According to GGA-PBEsol, LaNiZnGa (space group R3m) has a mean density of states in a window of roughly ±0.2 eV centred on EF of 0.813 states/eV per atom, a ⟨vF⟩ of 3.184 10⁵ m/s, a shear modulus (VRH average) of 27.95 GPa, a VRH-averaged elastic modulus E of 75.27 GPa, a second-order elastic constant C11 of 141.0 GPa and a second-order elastic constant C12 of 68.60 GPa.
According to AM05, trigonal Zn2HgCd5S8 (space group P3m1) has a hole eff. mass (directional harmonic avg.) of 0.376 m₀.
At the DFT-LDA level, Cd4S3Se (space group P3m1) shows a calculated energy gap of 0.50 eV.
According to HSE, BiAlO3 (space group Cm) has a unit cell dimension a of 5.154 Å, a b of 5.133 Å, a cell length c of 4.523 Å, a crystallographic density Dx of 7.888 g/cm3, a mean nearest-neighbour (NN) spacing of 1.901 Å and a mean Al–neighbor distance (5 nearest neighbors) of 1.865 Å. Measurements on BiAlO3 (perovskite, R3c) find a density of 8.201 g/cm³ (from unit-cell volume).
At the optB86b-vdW level, MgSnO3 (space group C2/m) shows a calculated minimum direct energy gap of 2.376 eV.
At the r2SCAN+D3(BJ)-ATM level, tetragonal LiBSe2 (space group I-42d) shows a heat of formation of -0.67 eV per atom.
According to GGA-PBEsol, tetragonal Nb3CN2 (space group I4/mmm) has a bulk modulus B0 of 322 GPa.
According to DFT-LDA, cubic TlLi3 (space group Fm-3m) (at 3 GPa) has a lowest Γ-point phonon frequency excluding acoustic modes (imaginary reported as negative) of 224.4 1/cm.
At the r²SCAN level, monoclinic ordered Ta5Mo0.5W0.5 (space group C2/m) (-1.5% biaxial strain in the (001) plane) (remark: without LO-TO splitting) shows a top zone-centre optical mode of 206 1/cm.
According to r²SCAN, rhombohedral Al3GaAsSb3 (space group R3m) (+3% uniaxial strain along [1-100]) has a lowest Γ-point phonon frequency excluding acoustic modes (imaginary reported as negative) of 42.88 1/cm.
According to HSE, CdHgSTe (space group R3m) (-3.6% biaxial strain in the (10-10) plane) has a strain energy of 18.16 meV per atom and an average in-plane stress (tensile positive) of -2.659 GPa.
According to r²SCAN, Cs2RbNi3H9 (space group R-3m) has a mean density of states in a window of roughly ±0.4 eV centred on EF of 0.246 states/eV per atom.
According to MACE-MPA-0 (machine-learned potential), trigonal Co9Ti2Ta (space group P-3m1) has a heat of formation of -0.26 eV per atom.
At the r²SCAN level, monoclinic BiZr4As3Se4 (space group Cm) shows a mean As–neighbor distance (6 nearest neighbors) of 2.809 Å and a mean Bi–neighbor distance (6 nearest neighbors) of 2.935 Å.
At the r²SCAN level, cubic Ga2Sc6N (space group Fm-3m) shows a unit cell dimension a of 8.775 Å, a crystallographic density Dx of 4.160 g/cm3, a mean nearest-neighbour (NN) spacing of 2.369 Å, a shortest center-to-vertex distance in the Ga coordination polyhedron of 3.103 Å and a maximum first-shell Ga–neighbour separation r_max of 3.103 Å.
At the PET-MAD-S 1.6 (machine-learned potential) level, orthorhombic In3Pd3Pt3Sc2Zr (space group Imm2) (-2% biaxial strain in the (100) plane) (remark: without LO-TO splitting) shows a top zone-centre optical mode of 234 1/cm.
According to MACE-MPA-0 (machine-learned potential), monoclinic TiNiNaS4 (space group Cm) (at 2.5 GPa) has a lowest Γ-point phonon frequency excluding acoustic modes (imaginary reported as negative) of 77.21 1/cm.
At the MACE-MPA-0 (machine-learned potential) level, orthorhombic PdK2ClBr3 (space group Amm2) shows a Γ-point frequency of the computational cell's topmost phonon branch of 286.7 1/cm.
At the HSE level, monoclinic AlNbO4 (space group C2/m) (+3% uniaxial strain along [010]) shows a calculated minimum direct energy gap of 5.260 eV.
At the r2SCANh level, rhombohedral Sc2CS (space group R3m) (+2% biaxial strain in the (0001) plane) shows a calculated minimum direct energy gap of 1.542 eV.
According to PBEsol+D3(BJ), rhombohedral K3CsH4S4 (space group R3m) (remark: doubtful: it includes the strain energy of another functional's geometry) has an alloy formation enthalpy from the R3m parent compounds KHS and CsHS of 23.00 meV per atom.
According to HSE, tetragonal YbCs2Cl4 (space group I4/mmm) (remark: doubtful) has a calculated energy gap of 2.77 eV.
According to GGA-PBEsol, cubic SnC2N4 (space group Pn-3m) has a heat of formation of 0.36 eV per atom.
According to HSE, hexagonal Ti2MgB6 (space group P6/mmm) has a volume of 8.7 Å³/atom.
At the HSE06+D3(BJ) level, triclinic ZnSbSe2S (space group P-1) shows a lowest Γ-point phonon frequency excluding acoustic modes (imaginary reported as negative) of 46.25 1/cm.
According to HSEsol, trigonal Cs3Br2I (space group P-3m1) (on the lattice of Cs3Cl2I) has a calculated energy gap of 4.92 eV.
According to SG4, tetragonal Sn4PtIr (space group P4/mmm) has a heat of formation of -0.47 eV per atom.
According to SevenNet-0 (machine-learned potential), tetragonal GdOF (space group P4/nmm) (remark: without LO-TO splitting) has a top zone-centre optical mode of 514 1/cm.
At the HSE12 level, NaLiV2S4 (space group P-3m1) shows a calculated energy gap of 0.98 eV.
According to HSE, rutile GeO2 (+5.4% shear strain between [001] and [100]) has a calculated minimum direct energy gap of 3.798 eV, a strain energy of 13.32 meV per atom and a σ_shear of 8.489 GPa. When unstrained GeO2 (rutile, P42/mnm) is measured, the band gap is 4.68 eV (10 K, optical absorption).
At the PET-MAD-S 1.6 (machine-learned potential) level, tetragonal B4P2AsSb (space group P-4m2) shows a shear modulus (VRH average) of 123.5 GPa, a VRH-averaged elastic modulus E of 287.0 GPa, a second-order elastic constant C11 of 318.2 GPa, a second-order elastic constant C12 of 32.54 GPa, a second-order elastic constant C13 of 72.77 GPa and a second-order elastic constant C33 of 281.9 GPa.
According to rMS-RPBEl, Cs2Ag2ZnHgSe4 (space group C222) has a volume of 29.9 Å³/atom.